Computed values

1. TaWMo2Se8 [Pmm2], +1% biaxial strain in the (010) plane: PBE+D3(BJ) calculated band gap 0.00 eV
2. Ru₃Cu₂NiAl₆ [Cmmm]: LAK density of states within about 0.4 eV of the Fermi level 0.248 states/eV per atom
3. CuGaO₂ [P3m1]: r²SCAN net magnetic moment 0.06 μB/atom
4. TiGeSiO6 [P2], -3% biaxial strain in the (001) plane: PBEsol mean electron effective mass 2.80 m_e
5. ZrSi₂O₆ [C2/c]: MACE-MPA-0 (machine-learned potential) formation energy -3.14 eV/atom
6. Nb₂MoSi₆ [Immm]: PET-OMat-S (machine-learned potential) (remark: without LO-TO splitting) highest zone-center phonon frequency 372 cm-1
7. TaNbN [P3m1], +1% uniaxial strain parallel to [0001]: PBEsol volume 13.4 Å³/atom
8. RuNbO₄ [Cmmm]: LDA density of states within about 0.2 eV of the Fermi level 0.678 states/eV per atom, spin polarisation near the Fermi level -35.82 %, largest spin moment on one atom 0.602 μB
9. InAlAsSb [P3m1]: PBEsol shear modulus (Hill average) 26.50 GPa, Young's modulus (Hill average) 68.39 GPa, elastic constant C11 93.01 GPa, elastic constant C12 39.17 GPa, elastic constant C13 28.35 GPa, elastic constant C33 111.5 GPa
10. RuNiSi₄ [R3̄m], at 4 GPa: PBEsol volume 13.6 Å³/atom
11. LiNbO3-type LiTaO₃, +2% uniaxial strain parallel to [112̄0]: HSE06@PBE calculated band gap 5.58 eV; vs expt.: unstrained LiTaO3 (near-stoichiometric ferroelectric LiTaO3, R3c): optical gap = 4.7 eV (UV-visible-NIR absorption)
12. NaFeO₂ [C2/m], -1% biaxial strain parallel to (100): WC+U largest spin moment on one atom 4.160 μB; vs expt.: unstrained NaFeO2 (β, Pna21): ordered moment = 4.2 μB (for Fe, 290 K)
13. Ni₂GaAs [Pmn2₁], +2% uniaxial strain parallel to [010]: LDA density of states within about 0.2 eV of the Fermi level 0.395 states/eV per atom
14. CdCl2-type CoCl₂, +1.6% uniaxial strain parallel to [112̄0]: LDA largest spin moment on one atom 2.477 μB; vs expt.: unstrained CoCl2 (rhombohedral, R-3m): ordered moment = 3.1 μB (for Co, neutron diffraction)
15. BaBiO₃ [Pm3̄m]: r²SCAN (remark: doubtful: it includes the strain energy of another functional's geometry) formation energy -2.01 eV/atom
16. RuO₂ [P4₂/mnm], under biaxial strain of +2.4% in the (001) plane, other dimensions fixed: r²SCAN density of states within about 0.2 eV of the Fermi level 0.537 states/eV per atom, energy relative to the unstrained cell 20.00 meV/atom, mean in-plane stress, positive in tension 12.51 GPa
17. ordered NaTa₀.₅Nb₀.₅O₃ [R3], +2% biaxial strain parallel to (0001): LDA (remark: doubtful) hole mass (harmonic mean over directions) 2.729 m_e
18. Ga₂AlN₃ [P3m1], ordering with P3m1 symmetry, 17% of pairs unlike: r²SCAN+rVV10 (remark: doubtful: it includes the strain energy of another functional's geometry) formation energy -1.07 eV/atom
19. TlSe-type TlInS₂ [I4/mcm], applied [001]–[100] shear of +1.5%: mBJ calculated band gap 1.72 eV; vs expt.: unstrained TlInS2 (layered, C2/c): band gap = 2.28 eV (fundamental absorption edge)
20. SnZnTe₂ [R3̄m], at 4 GPa: PBEsol density of states within about 0.2 eV of the Fermi level 0.322 states/eV per atom, mean Fermi velocity 8.849 10⁵ m/s
21. ordered Cd₀.₅Zn₀.₅SnO₃ [R3]: SevenNet-0 (machine-learned potential) bulk modulus 132 GPa
22. ordered CdIn₀.₅Ga₁.₅O₄ [R3̄m], +1.2% biaxial strain parallel to (0001): MACE-MPA-0 (machine-learned potential) energy relative to the unstrained cell 2.728 meV/atom, mean in-plane stress, positive in tension 2.875 GPa
23. WHfS₂Se₂ [P3m1]: vdW-DF-cx (remark: doubtful: it includes the strain energy of another functional's geometry) formation energy -0.98 eV/atom
24. Ge₂N₂O [Cmc2₁], under biaxial strain of +3% in the (001) plane, other dimensions fixed: PBE mean in-plane stress, positive in tension 6.207 GPa
25. ordered InTe₀.₅Se₀.₂₅S₀.₂₅ [P3m1]: MACE-MPA-0+D3(BJ) (machine-learned potential) bulk modulus 23 GPa
26. Mn₂AsBr [R3m]: r²SCAN+rVV10 density of states within about 0.2 eV of the Fermi level 0.357 states/eV per atom, mean Fermi velocity 3.758 10⁵ m/s, largest spin moment on one atom 3.764 μB
27. ordered GaSe₀.₇₅S₀.₂₅ [R3m]: PET-OMat-S+D3(BJ) (machine-learned potential) elastic constant C44 9.00 GPa, Poisson's ratio (Hill average) 0.252
28. TiVMnFe [P4mm]: PBEsol mean Fermi velocity 3.490 10⁵ m/s
29. RuWO₅ [I4mm], applied [100]–[001] shear of +1.5%: PBE net magnetic moment 0.00 μB/atom
30. YScGaN3 [P3m1], +1.5% biaxial strain in the (0001) plane, other dimensions held: PET-OMat-S+D3(BJ) (machine-learned potential) energy relative to the unstrained cell 7.535 meV/atom, mean in-plane stress, positive in tension 6.610 GPa
31. Na2PdI6 [Fm-3m]: PBEsol calculated band gap 0.00 eV
32. Ge₂CO₂, free-standing 2D crystal, in-plane strain: +1.5%, biaxial: PBEsol energy relative to the unstrained cell 4.367 meV/atom, mean in-plane stress, positive in tension 2.574 N/m